formula & symmetry & system & measured & functional & remark & result \\
\hline
Zn₄ScZr & P6₃mc, no. 186 & - & - & PET-OMAD-S (machine-learned potential) & without LO-TO splitting & top optical phonon 260 cm-1 \\
CdZnCaSeO₆ & R3, no. 146 & - & - & GGA-PBEsol & doubtful: the cells may differ in a second way, such as a distortion that only some of them made, so their differences needn't come from the stated change & volume 12 Å³/atom \\
ReU₃O₁₂ & Im-3m, no. 229 & (110) in-plane biaxial strain of +2.25%, no out-of-plane cell relaxation & - & HSE06 hybrid DFT & - & net moment 0.1 μB/atom \\
Ni₃Ti & Pmmn, no. 59 & - & - & r2SCAN meta-GGA & - & density of states within about 0.2 eV of the Fermi level 0.467 states/eV per atom; shear modulus (Hill average) 85.11 GPa; Young's modulus (Hill average) 224.9 GPa; Poisson's ratio (Hill average) 0.321; longitudinal speed of sound in a polycrystal 6.313 km/s; transverse speed of sound in a polycrystal 3.239 km/s \\
AlCr₃FeZnSe₈ & R3m, no. 160 & - & - & GGA-PBEsol & not the ground state & net moment 0.9 μB/atom \\
AlAsSSe₃ & P1, no. 1 & uniaxial strain ε = -0.8% along [010] & - & HSE06 hybrid DFT & - & longest distance from As to its first shell of neighbours 2.333 Å; mean transverse strain 0.150 % \\
rocksalt barium oxide & - & - & - & GLLB-SC & - & hole mass (harmonic mean over directions) 0.962 m_e \\
La2AsN & P4/mmm & +1.2% uniaxial strain along [110] & - & SevenNet-0 (machine-learned potential) & - & volume 25 Å³/atom \\
Ga₃Co₄Fe & Pmmm, no. 47 & - & - & GGA-PBEsol & - & energy of formation -0.2 eV/atom \\
uranium diantimonide & P4/nmm, no. 129 & uniaxial strain ε = +1.5% along [100] & unstrained USb2 (P4/nmm): volume = 26.59 Å³/atom (diffraction) & DFT-LDA & - & volume 25 Å³/atom \\
LiSbO2 & P21/m & - & - & MACE-MPA-0+D3(BJ) (machine-learned potential) & doubtful: it relaxed to a cell whose proportions differ from the given one's by over 8%; without LO-TO splitting & top optical phonon 689 cm-1 \\
PbHgCu₂Se₂Te₂ & C2, no. 5 & cell parameters taken from Cu₂HgGeSe₂Te₂ & - & HSE06 hybrid DFT & - & computed band gap 0.0 eV \\
RhPbNaH₆ & F-43m, no. 216 & - & - & BEEF-vdW & - & energy of formation 0.0 eV/atom \\
PdVS₂ & P-6m2, no. 187 & - & - & r2SCAN meta-GGA & - & lattice constant a 3.131 Å; lattice constant c 7.508 Å; density 5.772 g/cm³; mean distance to the nearest neighbour 2.300 Å \\
AlGa₇N₈ & Cm, no. 8 & at p = 6 GPa & - & GFN1-xTB (tight binding) & - & volume 12 Å³/atom \\
Hf₂N₂O & C2/m, no. 12 & biaxially strained by +2% in the (001) plane & - & PET-OMat-S+D3(BJ) (machine-learned potential) & - & volume 12 Å³/atom \\
Ga₂AuRh₂MnTi₂ & P-4m2, no. 115 & cell parameters taken from Ti₂MnRh₂CuGa₂ & - & AM05 & - & density of states within about 0.2 eV of the Fermi level 0.378 states/eV per atom \\
TaAu5 & Cmmm & - & - & GGA-PBEsol & - & volume 17 Å³/atom \\
Cd₂K₂STeSe & Cm, no. 8 & - & - & HSE06 hybrid DFT & - & computed band gap 2.2 eV \\
fluorite calcium fluoride & - & uniaxial strain ε = +0.5% along [111] & - & GGA-PBEsol & - & mean electron mass 0.55 m_e \\
V2MoNi & P4/mmm & at 3 GPa & - & DFT-LDA & - & density of states within about 0.2 eV of the Fermi level 1.270 states/eV per atom \\
AuGe₄ & Ccce, no. 68 & biaxially strained by +2.4% in the (010) plane & - & optB88-vdW & - & density of states within about 0.2 eV of the Fermi level 0.398 states/eV per atom \\
In₃Ni₂Co & P4/mmm, no. 123 & - & - & GGA-PBEsol & - & elastic constant C13 125.4 GPa; elastic constant C33 175.9 GPa; elastic constant C44 77.60 GPa; largest spin moment on one atom 0.566 μB; Poisson's ratio (Hill average) 0.339; longitudinal speed of sound in a polycrystal 4.644 km/s \\
ScInGaCoO6 & R3 & - & - & DFT-LDA & doubtful & hole mass (harmonic mean over directions) 4.897 m_e \\
Ta3CrAl2C2 & P3m1 & +1% biaxial strain in the (0001) plane & - & GGA-PBEsol & - & density of states within about 0.2 eV of the Fermi level 0.425 states/eV per atom; energy relative to the unstrained cell 3.078 meV/atom; mean in-plane stress, positive in tension 3.540 GPa \\
hafnium silicon selenide & P4/nmm, no. 129 & biaxially strained by -1% in the (100) plane & - & GGA-PBEsol & - & lowest optical phonon at the zone centre (negative if imaginary) 96.56 cm⁻¹ \\
Ti5In3 & Cmmm & on the lattice of Ti5Mg3 & - & rMS-RPBEl & - & density of states within about 0.2 eV of the Fermi level 1.125 states/eV per atom \\
MgGaFe₆ & P4/mmm, no. 123 & - & - & GGA-PBEsol & - & volume 12 Å³/atom \\
MoHfSi & Pnma, no. 62 & - & - & PBEsol+DMFT & - & largest lasting moment of a d shell in the paramagnet 0.046 μB; largest instantaneous moment of a d shell 1.723 μB; mass enhancement of the quasiparticles 1.062 \\
Ni₂PbF₆ & P-31m, no. 162 & - & - & HSE06 hybrid DFT & - & net moment 0.4 μB/atom \\
orthorhombic copper germanate & Pmma, no. 51 & under +3% shear between [001] and [100] & - & rev-vdW-DF2 & - & density of states within about 0.2 eV of the Fermi level 0.250 states/eV per atom; spin polarisation near the Fermi level -42.93 %; largest spin moment on one atom 0.591 μB; energy relative to the unstrained cell 0.808 meV/atom; shear stress 0.685 GPa \\
Pb₂TiMnLa & I-4m2, no. 119 & - & - & DFT-LDA & not the ground state; doubtful & density of states within about 0.2 eV of the Fermi level 0.844 states/eV per atom; spin polarisation near the Fermi level -14.87 %; largest spin moment on one atom 2.934 μB; magnetocrystalline anisotropy (positive for an easy axis) 0.442 meV/atom; magnetocrystalline anisotropy per volume (positive for an easy axis) 3.076 MJ/m³; orbital moment of the most magnetic element 0.060 μB \\